DFT results

Fe5GeB2 (space group I4/mcm), (103) surface by r2SCAN+rVV10 -> surface energy per unit area 2.5 J/m2
V25O32 (space group P1) by r2SCAN+U -> magnetization M 0.0 μB/atom
Zr6CO2 (space group P-31m) by r2SCAN -> cell volume per atom 16 A^3/atom
BaInAs (space group Pnma) by r2SCAN+rVV10 -> magnetization M 0.0 μB/atom
ScTi2Sn (space group Cmcm) by r2SCAN -> density 5.25 g/cm3, E_hull (compound itself excluded from the hull) -4 meV per atom, cohesive energy (E_coh) 4.61 eV atom⁻¹, density of states at the Fermi level 0.63 per eV per atom
hexagonal cadmium sulphide, carriers: electrons by HSE06 -> effective mass m* of electrons along the axis of smallest mass from the HSE06 hybrid functional 0.17 m_e, HSE06 electron effective mass along the heaviest direction 0.18 m_e, electron density-of-states effective mass (HSE06) 0.17 m_e, assured DOS mass md* for electrons from HSE06 0.17 m_e, HSE06 conduction-band complexity factor 1, assured Fermi surface complexity factor for electrons from HSE06 1
Bi4O5I2 (space group P21/c), (100) slab by r2SCAN+rVV10 -> IP 6.8 eV
La5Pd2Al3 (space group Cmcm) by r2SCAN -> resistivity ρ at 300 K 252 uOhm cm
Zr5Sn3B (space group P63/mcm) by r2SCAN -> E_f -0.7 eV atom⁻¹
PtTiO3 (space group P-1) by r2SCAN+U -> four-phonon contribution to the total scattering rate of heat-carrying phonons at 300 K (BTE, r2SCAN+U) 6.4 %
Rh4GeSb3 (space group Pm) by the bands' velocities (r2SCAN, with PBEsol's spin-orbit correction) -> plasma energy ħω_p calculated with r2SCAN, including any SOC shift 3.19 eV
InGeSe (space group R-3m), temperature: 300, grain: 20 by Boltzmann equation in PET-MAD, on a structure that the potential relaxed and DFT didn't -> direction-averaged κL for 20 nm grains at 300 K from the phonon BTE with an MLIP 2.656 W/m-K
KPr3Te4 (space group P63/mmc) by r2SCAN, with independent particles -> optical constant k of the film at 365 nm 0.96, film refractive index at 365 nm 2.69
RuRh2 (space group I4/mmm) by r2SCAN -> E_f 0.0 eV atom⁻¹
ordered Mg0.75Hg0.25Te (space group R3m) by HSE06 -> computed minimum vertical gap between the valence and conduction bands 1.49 eV
FeCoNi3 (space group Cmcm) by r2SCAN -> B0 212 GPa
Ga2SiTe (space group I-42d) by r2SCAN+rVV10 with independent particles and HSE06's gap, where absorption reaches 1 per μm (remark: by direct transitions alone, 0.49 eV above the indirect gap) -> photon energy at which the absorption coefficient reaches 1 μm⁻¹ 1.90 eV
Cu2ZnGeTe2S2 (space group C2) by r2SCAN with independent particles and HSE06's gap -> spread in the absorption edge across light polarizations 0.11 eV, ε∞ (IPA) 9.89, photovoltaic efficiency limit for an absorber thickness of 500 nm 30.7 %, absorption coefficient at 589 nm 18.70 per μm
palladium sulfide (PdS) (space group P42/mmc), temperature: 300, mass of: S, mass: 79.0 by Boltzmann equation in r2SCAN, with S's mass set to 79 (remark: without scattering by electrons) -> b-axis lattice thermal conductivity at 300 K (BTE, r2SCAN) with the atomic mass of one element changed 31.63 W/m-K, r²SCAN Boltzmann transport lattice thermal conductivity κ_lat along c at 300 K with an artificial mass for one element 22.79 W/m-K
Ho3Pt4 (space group R-3) by r2SCAN -> E_f -1.4 eV atom⁻¹
Hf2Pd (space group I4/mmm), wavelength: 633, thickness: 10 by r2SCAN -> b* component in CIE L*a*b* color space 4, chroma C* 5, solar-weighted absorptance of a planar surface 41 %, visible light transmittance of a film 10 nm thick 20 %, hyperbolic bandwidth 0.00 eV, ΔR between polarizations at 633 nm 4 points
MoAs (space group P-6m2) by r2SCAN -> shear elastic modulus 118 GPa, elastic modulus 295 GPa
Sb2AsS2 (space group C2/m) by r2SCAN+D4 -> density 5.15 g/cm3, E_hull (compound itself excluded from the hull) -8 meV per atom [expt.: density = 5.21 g/cm³ (paakkonenite)]
Sc3GaO6 (space group R-3), (11-23) slab by r2SCAN -> surface energy per unit area 1.4 J/m2
ZrOTe (space group P4/nmm) by derived from AMSET without the carriers' screening of phonons (r2SCAN's bands fitted to HSE06's, with spin-orbit coupling), and from the phonons' Boltzmann equation (r2SCAN+rVV10) -> maximum p-type thermoelectric figure of merit at 900 K (κL scaled from 300 K) 0.53
magnesium tantalate (MgTa2O6) (space group P42/mnm) by G0W0 with the Bethe-Salpeter equation (from r2SCAN) -> computed optical bandgap at the G0W0/BSE level 4.30 eV, lowest direct excitonic transition energy from G₀W₀ and the Bethe–Salpeter equation 4.35 eV, computed exciton binding energy included in the optical gap 0.55 eV [expt.: band gap = 4.28 eV (absorption edge in optical transmission)]
TmRh3C (space group Pm-3m) by r2SCAN (remark: 4f levels left out) -> computed band gap Eg 0.0 eV
Si2(CN2)N2 (space group Aea2) by DD-r2SCANH -> computed band gap Eg 7.2 eV
Ca6Sn2NF (space group Fm-3m), temperature: 300, grain: 20 by r2SCAN -> κL,c(300 K) from DFT (r2SCAN) + phonon BTE 3.48 W/m-K
Sr5Sn2P6 (space group Pbam), (100) slab, another cut by r2SCAN+rVV10 (remark: may be polar) -> surface energy per unit area 0.8 J/m2
Co5Al6 (space group Immm), (001) slab by r2SCAN -> surface energy per unit area 2.2 J/m2
Ca3Ga2Sn2GeO12 (space group I41/acd) by HSE06 -> E_f -2.3 eV atom⁻¹